We ran r2SCAN on Mn2NiAuBi2 in P-4m2 and found that its net magnetic moment is 1.51 μB per atom. When LiGaF4 in C2221 is calculated with r2SCAN, the density is 3.65 g/cm³, the energy above competing phases is 25 meV/atom and the cohesive energy is 4.31 eV/atom. We ran r2SCAN on La3MnN3 in Cmcm and found that its net magnetic moment is 0.00 μB per atom. We ran r²SCAN+U on CoMn2TcO6 in P21/c and found that its net magnetic moment is 0.80 μB per atom. When LiNbO3-type nickel titanium oxide is calculated with r²SCAN+rVV10, the net magnetic moment is 0.00 μB per atom. When NiTiO3 (R-3) is measured, the saturation moment per atom is 0.446 μB (in a saturating field, 1.5 K, pulsed-field magnetisation). We ran r²SCAN+rVV10 on Cs2SnI3Br3 in Pmn21 and found that its net magnetic moment is 0.00 μB per atom. When Ra3SnO4(O2) in Cmmm is calculated with PBEsol, harmonic, the lowest optical phonon at Γ (negative if imaginary) by PBEsol is 38 cm⁻¹, the highest phonon at Γ without the LO shift by PBEsol is 965 cm⁻¹, the lowest phonon among the waves that double the cell (negative if imaginary) by PBEsol is 27 cm⁻¹, the most imaginary phonon (negative, or 0 if there is none) by PBEsol is 0 cm⁻¹, the top of the phonon spectrum by PBEsol is 976 cm⁻¹ and the mean phonon frequency by PBEsol is 240 cm⁻¹. When YBiPoSe2 in R3m is calculated with optB86b-vdW, the theoretical band gap of a free layer is 1.12 eV.